Simulation summary

calcite-type GaBO3, -1.2% biaxial strain parallel to (0001)
functional: PBEsol
calculated min. direct gap: 4.351 eV

Si3Ge2Sn (P3m1), +1% axial strain along [0001] at fixed cross-section
functional: PBE
⟨dNN⟩: 2.468 angstrom
shortest Ge nearest-neighbour distance: 2.426 angstrom
maximum distance from Ge to its first-shell neighbors: 2.582 angstrom

SnSi2Ge3 (Imm2), +1% axial strain along [001] at fixed cross-section
functional: PBEsol
remark: without LO-TO splitting
highest optical phonon frequency at Γ: 395 1/cm

MoWS4, sheet
functional: r2SCAN
ionization potential (IP): 6.03 eV

GaAlAsSb (R3m), +0.8% biaxial strain parallel to (0001)
functional: PBE
average volume per atom: 27.0 Å3/atom

Fe2CoNi (I-4m2), uniaxial strain ∥ [110]: -2.4%
functional: PBEsol
average volume per atom: 10.7 Å3/atom

Co6Ir (P-3m1)
functional: PBE
calculated E_gap: 0.00 eV

HfZrW2N4O4 (Cm)
functional: PBEsol
cell length a: 13.12 angstrom
unit-cell parameter b: 3.896 angstrom
c: 6.757 angstrom
density ρ: 7.618 g cm⁻³
⟨dNN⟩: 1.936 angstrom
∠(a, c) of the conventional cell: 107.1 deg

CaGa (Cmcm)
functional: PBE
average volume per atom: 26.2 Å3/atom

cooperite (PtS)
functional: LDA
calculated E_gap: 0.50 eV
experiment: optical gap = 0.8 eV (tetragonal, B17, polycrystal)

CdHgSeTe (P3m1)
functional: PET-OMat-S (machine-learned potential)
average volume per atom: 33.4 Å3/atom

Li6SiWTe8 (P-42m)
functional: PBEsol
remark: doubtful: it includes the strain energy of another functional's geometry
enthalpy of formation: -0.41 eV atom⁻¹

SnCdO2, sheet
functional: PBE
remark: doubtful
electron affinity χ: 3.50 eV

GaSc3N4 (P-43m)
functional: GW (G₀W₀@PBE)
calculated min. direct gap: 3.012 eV

Li7Mg (P-6m2), +0.8% biaxial strain in the (0001) plane
functional: MACE-MPA-0 (machine-learned potential)
E_strain: 0.260 meV atom⁻¹
average in-plane stress (tensile positive): 0.267 GPa

Rb2PbSnIBr5 (Pmmm)
functional: vdW-DF-C09
remark: doubtful: it includes the strain energy of another functional's geometry
enthalpy of formation: -1.51 eV atom⁻¹

SnSSe, two-dimensional structure
functional: PBE+SOC
remark: doubtful
electron affinity χ: 5.10 eV

fcc Ir (Fm-3m)
functional: PBE
average volume per atom: 14.5 Å3/atom
experiment: volume = 14.15 Å³/atom (diffraction)

TaMn2 (P63/mmc)
functional: PBEsol
density ρ: 12.71 g cm⁻³
⟨dNN⟩: 2.475 angstrom
cell length a: 4.747 angstrom
c: 7.791 angstrom
⟨dNN⟩ (Ta site, 16-fold coordination): 2.815 angstrom
experiment: a = 4.87, c = 7.96 Å (C14)

NbAs (I41md), -2.4% biaxial strain parallel to (001)
functional: PBEsol
(001) out-of-plane strain: 2.923 %

YAgSeTe (R3m)
functional: PET-OMat-S+D3(BJ) (machine-learned potential)
modulus of rigidity (Hill average): 19.94 GPa
Young's modulus (Voigt–Reuss–Hill average): 53.90 GPa
c11: 101.1 GPa
c12: 44.41 GPa
c13: 46.73 GPa
c33: 72.61 GPa

FeAl (Pm-3m)
functional: EAM (force field)
average volume per atom: 13.5 Å3/atom
experiment: volume = 12.32 Å³/atom (diffraction)

La2Ag4PbGa (R-3m)
functional: PET-MAD-S 1.6 (machine-learned potential)
enthalpy of formation: -0.31 eV atom⁻¹

Hf4Zr2CN5 (Cm)
functional: MACE-MPA-0 (machine-learned potential)
modulus of rigidity (Hill average): 151.0 GPa
Young's modulus (Voigt–Reuss–Hill average): 381.4 GPa
isotropic Poisson ratio (VRH): 0.263
longitudinal wave velocity of the polycrystalline aggregate: 6.431 km/s
polycrystalline shear wave velocity: 3.649 km/s
Debye temperature from elastic constants: 528.5 K

La4N2Te3 (Pnnm)
functional: PBE
hole conductivity effective mass (directional harmonic mean): 0.726 mₑ
modulus of rigidity (Hill average): 25.93 GPa
Young's modulus (Voigt–Reuss–Hill average): 66.43 GPa

TaSbO5 (Pm), at 12 GPa
functional: GW (G₀W₀@PBEsol)
calculated min. direct gap: 5.343 eV

ZrTe2, two-dimensional structure
functional: PBE
remark: without LO-TO splitting
highest optical phonon frequency at Γ: 208 1/cm

TlAlF4 (I4/mcm), -0.75% biaxial strain in the (110) plane
functional: PW91
CBM effective mass: 0.53 mₑ

Mo3Cr3Pb2 (R32)
functional: PBE
net spin moment: 0.32 μB per atom

ordered Sc0.5Al0.5N (R-3m), -0.5% biaxial strain parallel to (10-10)
functional: rev-vdW-DF2
average volume per atom: 9.8 Å3/atom

K2BiNbO6 (Fm-3m)
functional: PBEsol
remark: doubtful
hole conductivity effective mass (directional harmonic mean): 1.408 mₑ

Ag7Cd (Cmmm)
functional: revPBE
average DOS within approximately ±0.2 eV of the Fermi level: 0.267 states/eV per atom